Calculated properties

- polydymite (Ni$_3$S$_4$): AM05 V/N 14.4 Å³/atom [measured: volume = 16.05 Å³/atom (diffraction)]
- C15 Al$_2$Gd: B3LYP isotropic modulus of rigidity 55.5 GPa, E (polycrystalline average) 134 GPa, isotropic transverse contraction ratio 0.202, elastic stiffness c11 160 GPa, elastic stiffness c12 32.1 GPa, elastic stiffness c13 32.1 GPa [measured: C11 = 169.3 GPa (4 K, measured elastic constants), C12 = 34.92 GPa (4 K, measured elastic constants)]
- orthorhombic perovskite ZrCaO$_3$: r²SCAN+D3 V/N 12.8 Å³/atom [measured: volume = 12.87 Å³/atom (diffraction)]
- InRbS$_2$ (space group C2/c), lattice parameters and atomic positions from r2SCAN+rVV10: HSE06 with spin-orbit coupling calculated band gap 3.25 eV
- δ-AlO$_2$H (space group Pmn2$_1$): HSEsol isotropic modulus of rigidity 156 GPa, E (polycrystalline average) 366 GPa, isotropic transverse contraction ratio 0.175, elastic stiffness c11 449 GPa, elastic stiffness c12 80.6 GPa, elastic stiffness c13 105 GPa [measured: shear modulus = 145.2 GPa (single crystal, Brillouin scattering)]
- PbBrF (space group P4/nmm): PBE+D3 elastic stiffness c33 45.5 GPa, elastic stiffness c44 19.7 GPa, elastic stiffness c66 29.2 GPa
- MnPSe$_3$ (space group R$\bar{3}$): revPBE (remark: it relaxed far from the starting structure) ΔE$_f$ -0.29 eV/atom
- delafossite FeCuO$_2$: PBE+U (remark: the highest polar mode's) frequency of the q = 0 transverse optical mode 585 cm-1